First-principles data

Within DFT-HSE06, Y3Ru in No. 62 is found to have a theoretical Eg of 0.00 eV. Within DFT-PBEsol, the AuAlSn2 (11-20) surface in No. 164 (slab thickness = 9.0 Å) is found to have a theoretical Eg of 0.00 eV. Measurements on bulk AgGaS2 (I-42d) find a band gap of 2.7 eV (300 K, thermal gap). Within HSE06@PBE, the chalcopyrite AgGaS2 (110) surface in No. 122 (slab thickness = 6.1 Å) is found to have a theoretical Eg of 3.04 eV. Experimentally, GeSe (Pnma) has a band gap of 1.26 eV (nanostructure, 4 layers, diffuse reflectance). A sheet of α-GeSe in Pnma (4 layers) was studied in HSE06@PBE, where its theoretical Eg equals 1.26 eV. Zr2GeSiO8 in No. 6 was studied in DFT-HSE06, where its theoretical Eg equals 4.12 eV. The (110) surface of PtNi4Al5 in P4/mmm (8.2 Å film) was studied in DFT-PBEsol, where its theoretical Eg equals 0.00 eV. Within DFT-PBE, NbCu in No. 194 is found to have a theoretical Eg of 0.00 eV. Within DFT-HSE06, Sn4S3O5 in P1 is found to have a theoretical Eg of 0.80 eV. Within DFT-PBEsol, the In3Al2P2As3 (010) surface in No. 8 (slab thickness = 8.3 Å) is found to have a theoretical Eg of 1.22 eV. SnGeSi4O12 in C2 was studied in DFT-PBEsol, where its theoretical Eg equals 3.71 eV. Within DFT-PBEsol, the ScGaN2 (10-10) surface in No. 166 (slab thickness = 5.4 Å) is found to have a theoretical Eg of 0.91 eV. Within HSE06@PBE, MgCdGa4O8 in No. 160 is found to have a theoretical Eg of 2.95 eV. Measurements on Al0.5In0.5N (alloy, wurtzite, P63mc) find an optical gap of 2.56 eV (film, sputtered on sapphire, degenerate n-type 10^20-10^21 cm-3, Burstein-Moss shifted). AlInN2 in No. 115 was studied in DFT-PBEsol, where its theoretical Eg equals 1.11 eV. In the lab, MgSe (zincblende, F-43m) shows a band gap of 4.0 eV. NaCl-type MgSe was studied in r²SCAN+D3(BJ), where its theoretical Eg equals 2.48 eV. As measured, bulk GaN (wurtzite, P63mc) has a band gap of 3.4 eV (at Γ). the GaN (10-10) surface (slab thickness = 5.5 Å) was studied in HSE06@PBE, where its theoretical Eg equals 3.12 eV. Within DFT-PBE, the (110) surface of MnFePtGa in F-43m (6.3 Å film) is found to have a theoretical Eg of 0.00 eV.